Computed values

compound, symmetry, system, method, remark, result, expt.
(100)-oriented monoclinic TiTa2Nb2 surface, C2/m, 13.4 Å film, r²SCAN, -, surface energy per unit area 2.8 J/m^2, -
monoclinic Co4Fe4Pd3PtNi4, C2/m, -, BEEF-vdW, -, density of states N(E) averaged over approximately EF ± 0.4 eV 0.900 states/eV per atom; spin polarization P close to the Fermi level -65.52 %; maximum local spin moment 2.808 μ_B, -
rhombohedral Fr3Cu3As2, R-3m, "tellurium-on-arsenic substitution (TeAs), 1 in 8", r²SCAN, -, "a-axis length 6.480 Å; cell length c 21.55 Å; doped-site bond distance d_avg, averaged over the 3 nearest neighbours 2.531 Å; volume change per atom 1.528 %", -
orthorhombic Fr3KBr4, Cmmm, -, GGA-PBEsol, -, bulk modulus K 13 GPa, -
monoclinic Ba3Ga2Si2, C2/m, "germanium-on-silicon substitution (GeSi), 1 in 10", PET-OMat-S (machine-learned potential), -, substitution energy E_sub -0.4 eV, -
LiAlP2S6, C2/c, "sheet, 1 layer", HSE06+D3, -, theoretical bandgap energy 4.0 eV, -
tetragonal Ti2CoZn, P4/mmm, "nickel-on-zinc substitution (NiZn), 1 in 8", r2SCAN+rVV10, "doubtful: the cells may be in different spin or electronic states, so their differences needn't come from the stated change", substitution energy E_sub -2.4 eV, -
GaSF, R3m, "sheet, 3 layers", PET-MAD-S 1.6+D3(BJ) (machine-learned potential), -, cleaving energy 0.8 J/m^2, -
(11-20)-oriented rhombohedral PbSnPo2 surface, R-3m, 9.2 Å film, HSE, -, surface energy per unit area 0.2 J/m^2, -
B-vanadium(V) oxide, C2/c, "nitrogen-on-oxygen substitution (N(O)) (site 1 of 3), 3.33% N", HSE, -, theoretical widest DOS gap near the Fermi level EF 2.033 eV; theoretical gap between the highest occupied and lowest unoccupied levels 2.033 eV; M_tot per cell 1 μ_B; maximum local spin moment 0.823 μ_B, "undoped V2O5 (Pmmn): optical gap = 2.31 eV (powder, diffuse reflectance)"
monoclinic Ga2AlAsSe3, Cm, -, r²SCAN, -, harmonic mean of the directional hole effective masses 0.748 mₑ, -
monoclinic Li3TaO4 (lithium orthotantalate), P2/c, "neutral lithium vacancy (VLi) (site 6 of 6), 48-atom cell", SCAN, -, M_tot per cell 1 μ_B; maximum local spin moment 0.161 μ_B, -
orthorhombic Sc8Bi3SbS4, Fmm2, -, GGA-PBEsol, -, density of states N(E) averaged over approximately EF ± 0.4 eV 0.553 states/eV per atom; highest zone-center phonon frequency of the computed cell 295.8 cm^-1; mixing enthalpy with respect to Pmmn Sc2SbS and Pmmn Sc2BiS 2.528 meV per atom, -
(10-10)-oriented hexagonal Y3Au2Ag3 surface, P-62m, 12.8 Å film, HSE, -, theoretical bandgap energy 0.0 eV, -
wolframite InTaO4, P2/c, "Nb substituting for In, 1 in 4", r²SCAN, -, substitution energy E_sub -0.8 eV, -
Cu3NiTeSe3, R3m, -, GGA-PBEsol, -, aggregate compressional wave velocity VP 2.783 km s⁻¹; vt (polycrystal) 1.488 km s⁻¹; Debye temperature derived from elastic moduli 183.0 K, -
BaSrLa2V2O8, Amm2, -, HSEsol, -, magnetic moment 0.3 Bohr magnetons per atom, -
tetragonal HfTiZnGa, I-4m2, -, GGA-PBEsol, -, average volume per atom 16 Å3/atom, -
scotlandite (lead sulfite), -, "(010) facet, 8.0 Å film", revTPSS, -, ionization potential 6.0 eV, -
rhombohedral HgZn2S3, R3, "neutral zinc on the mercury site (ZnHg) (site 1 of 2), 24-atom cell", r²SCAN, -, average outward relaxation of the first-neighbor shell around the defect -0.174 Å; maximum atomic displacement in the host lattice 0.238 Å, -
tetragonal TiWNiCu, P4mm, "zirconium-on-titanium substitution (ZrTi), 25% Zr", r²SCAN, -, density of states N(E) averaged over approximately EF ± 0.4 eV 0.795 states/eV per atom; spin polarization P close to the Fermi level 5.74 %, -
monoclinic In3GaAl2P6, Pm, "neutral gallium on the aluminum site (GaAl) (site 1 of 2), 24-atom cell, from the pure elements", PET-OMAD-S (machine-learned potential), -, defect formation energy 0.4 eV, -
Hg3ZnS4, Cm, "(010) surface, 4.0 Å film", HISS+SOC, -, electron affinity 3.8 eV, -
monoclinic SbTe5, P2/m, "tin-on-antimony substitution (SnSb), 1 in 4", GGA-PBEsol, -, density of states N(E) averaged over approximately EF ± 0.4 eV 0.473 states/eV per atom, -